Calculated properties

Task: estimate the PBEsol result for a (100)-oriented surface of ordered Hf₀.₅Zr₀.₅Si (Pmn2₁, no. 31) (film thickness 7.5 Å).
Answer: mean NN distance 2.536 Å, separation of the film's two opposite outermost atomic planes 5.785 Å and shortest interatomic contact 2.401 Å

Task: estimate the PBE result for TiScN₂ (Pmmn, no. 59).
Answer: a 3.081 Å, lattice parameter b 4.382 Å, c-axis lattice parameter 6.198 Å, mass density 4.797 g/cm^3, mean NN distance 2.150 Å and shortest interatomic contact 2.128 Å

Task: estimate the PBE result for a (110)-oriented surface of V₄Ta (C2/m, no. 12) (film thickness 8.1 Å).
Answer: mean NN distance 2.443 Å, separation of the film's two opposite outermost atomic planes 6.838 Å and shortest interatomic contact 2.245 Å

Task: estimate the PBE+D3(BJ) result for In2GaSe2S (Cm).
Answer: volume per atom 26.6 Å^3/atom

Q: What does PBE give for substitutional S on the N site (SN) (site 3 of 4) in alpha-Si₃N₄ (P31c, no. 159) (1 out of 16)?
A: The theoretical largest gap near EF is 2.361 eV and the theoretical highest occupied to lowest unoccupied eigenvalue gap is 0.537 eV.
In experiments on undoped Si3N4 (P31c), the optical gap is 5.6 eV (powder, diffuse reflectance edge).

Q: What does LDA give for SnGe₂O₆ (C2/c, no. 15) (remark: doubtful: it includes the strain energy of another functional's geometry)?
A: The ΔEf is -1.88 eV per atom.

Q: What does LDA give for Ni₂LaSi (R-3m, no. 166) (remark: doubtful: it includes the strain energy of another functional's geometry)?
A: The ΔEf is -0.67 eV per atom.

Q: What does optB86b-vdW give for a (001)-oriented surface of body-centered cubic Nb (film thickness 21.5 Å)?
A: The mean density of states in a window of roughly ±0.2 eV centred on EF is 1.355 states/eV per atom.

Q: What does PBEsol give for the neutral Se vacancy (VSe) (site 4 of 4) in W₃TaSe₈ (Pmm2, no. 25) (24-site supercell, all Δμ = 0 relative to the elemental phases) (remark: doubtful: it includes the strain energy of another functional's geometry)?
A: The E_form is 3.32 eV.

Task: estimate the PBE result for substitutional Pd on the Pt site (PdPt) in L12 Ni₃Pt (Pm-3m, no. 221) (1 out of 8).
Answer: energy of substitution 0.37 eV

Task: estimate the MACE-MPA-0 (machine-learned potential) result for a neutral Si-on-Ti antisite in TiSiO4 (F-43m) (24-atom cell, from the pure elements).
Answer: E_form 1.07 eV

Task: estimate the SCAN result for the (110) surface of 3C-SiC (F-43m) (6.2 Å film, hydrogen-capped).
Answer: VBM depth below vacuum 5.35 eV

Q: What does r2SCAN+D3(BJ)-ATM give for the (100) surface of anhydrite (CaSO4) (Cmcm) (10.5 Å film)?
A: The electron affinity (EA) is 1.31 eV.

Q: What does PBE give for the (100) surface of theta-Al2O3 (C2/m) (17.2 Å film) (remark: doubtful: it includes the strain energy of another functional's geometry)?
A: The specific surface energy is 0.65 J m-2.
When Al2O3 (phase not stated) is measured, the mean surface energy is 0.905 J/m² (polycrystal).

Q: What does PBEsol give for K₃B₂Ta₃O₁₂ (P-62m, no. 189)?
A: The a is 8.813 Å, the c-axis lattice parameter is 3.909 Å, the mass density is 5.518 g/cm^3, the mean NN distance is 1.843 Å and the mean interatomic distance between potassium and its 17 nearest neighbouring atoms is 3.077 Å.
In the lab, it shows a = 8.782, c = 3.899 Å (diffraction) and a density of 5.61 g/cm³ (single crystal, measured density).

Task: estimate the r2SCAN result for a (11-20)-oriented surface of TaP (P-6m2, no. 187) (film thickness 8.2 Å).
Answer: work function 4.15 eV

Task: estimate the r2SCAN result for a (010)-oriented surface of ordered Mg₀.₂₅Zn₀.₇₅O (Cm, no. 8) (film thickness 8.1 Å) (remark: doubtful: it includes the strain energy of another functional's geometry).
Answer: specific surface energy 1.26 J m-2

Task: estimate the PET-OMat-S (machine-learned potential) result for AlSc₂N₃ (Immm, no. 71).
Answer: ΔEf -1.64 eV per atom

Task: estimate the LDA result for substitutional Ti on the Ta site (Ti_Ta) in VTa₂C₃ (C2/m, no. 12) (1 out of 10).
Answer: mean density of states in a window of roughly ±0.4 eV centred on EF 0.415 states/eV per atom

Task: estimate the HSE06 result for a (110)-oriented surface of ordered Hf₀.₅Ti₀.₅O₂ (I4₁md, no. 109) (film thickness 9.4 Å).
Answer: theoretical direct gap Eg,dir 4.636 eV

Q: What does rev-vdW-DF2 give for a neutral Ta vacancy in CrTaSe4 (P-6m2) (24-atom cell) (remark: doubtful)?
A: The mean density of states in a window of roughly ±0.4 eV centred on EF is 0.386 states/eV per atom.

Task: estimate the PBEsol+D3 result for MgGeN₂ (R3m, no. 160).
Answer: theoretical largest gap near EF 0.230 eV and theoretical highest occupied to lowest unoccupied eigenvalue gap 0.230 eV
In experiments on MgGeN2 (Pna21), the band gap is 4.28 eV (film, optical transmittance).

Q: What does SevenNet-0 (machine-learned potential) give for Ta₂AlLuO₈ (Immm, no. 71)?
A: The B0 is 179 GPa.

Task: estimate the SCAN result for a (10-10)-oriented surface of wurtzite MgTe (film thickness 7.9 Å).
Answer: theoretical direct gap Eg,dir 3.047 eV
Experimentally, bulk MgTe (β, wurtzite, P63mc) has a band gap of 3.49 eV (direct).